Simulation summary

Task: estimate the LAK result for AuCu3Sn4 [P2/m].
Answer: average DOS within approximately ±0.2 eV of the Fermi level 0.286 states/eV per atom

Task: estimate the LDA (VWN) result for hexagonal close-packed nickel (at 4.5 GPa).
Answer: average DOS within approximately ±0.2 eV of the Fermi level 1.973 states/eV per atom, mean Fermi velocity ⟨vF⟩ 1.992 10⁵ m/s, spin polarization ratio near the Fermi energy -82.25 % and maximum local spin moment 0.611 μB
When Ni (Fm-3m) at ambient pressure is measured, the ordered moment is 0.6 μB (for Ni, reduced to saturation at 0 K).

Q: What does PBE give for Cd3PBi [P3m1] (at 2 GPa)?
A: The average DOS within approximately ±0.2 eV of the Fermi level is 0.310 states/eV per atom.

Q: What does LDA give for Ga3PAsSb [P3m1] (in the Al3PAsSb lattice)?
A: The average DOS within approximately ±0.2 eV of the Fermi level is 0.033 states/eV per atom.

Q: What does WC give for NiAs-type chromium monoantimonide (biaxially strained by +3.6% in the (10-10) plane, cell otherwise fixed)?
A: The average DOS within approximately ±0.2 eV of the Fermi level is 0.528 states/eV per atom, the mean Fermi velocity ⟨vF⟩ is 4.626 10⁵ m/s, the spin polarization ratio near the Fermi energy is 46.28 % and the maximum local spin moment is 3.189 μB.
Experiment gives unstrained CrSb (B8_1 (NiAs type), P63/mmc) an ordered moment of 2.7 μB (for Cr, given as 2S, below Neel point, neutron diffraction).

Q: What does r2SCAN give for AlBNSb [Pmm2]?
A: The average DOS within approximately ±0.2 eV of the Fermi level is 0.226 states/eV per atom.

Q: What does SCAN give for WAg [Pm-3m]?
A: The average DOS within approximately ±0.2 eV of the Fermi level is 1.139 states/eV per atom and the mean Fermi velocity ⟨vF⟩ is 3.995 10⁵ m/s.

Q: What does rev-vdW-DF2 give for ScGeInTe4 [I-4m2]?
A: The average DOS within approximately ±0.2 eV of the Fermi level is 0.395 states/eV per atom.

Q: What does PBE give for fluorite-type platinum dialuminide?
A: The average DOS within approximately ±0.2 eV of the Fermi level is 0.391 states/eV per atom, the mean Fermi velocity ⟨vF⟩ is 9.931 10⁵ m/s, the G_VRH is 40.71 GPa, the aggregate Young's modulus Y (VRH) is 110.6 GPa, the single-crystal elastic constant C11 is 175.2 GPa and the single-crystal elastic constant C12 is 107.2 GPa.

Q: What does r2SCAN give for InBNSb [R3m]?
A: The average DOS within approximately ±0.2 eV of the Fermi level is 0.120 states/eV per atom.

Q: What does PBEsol+SOC give for a sheet of TaS2?
A: The average DOS within approximately ±0.2 eV of the Fermi level is 0.504 states/eV per atom.

Q: What does PBEsol+SOC give for B1 ytterbium(II) telluride?
A: The average DOS within approximately ±0.2 eV of the Fermi level is 1.032 states/eV per atom and the mean Fermi velocity ⟨vF⟩ is 1.041 10⁵ m/s.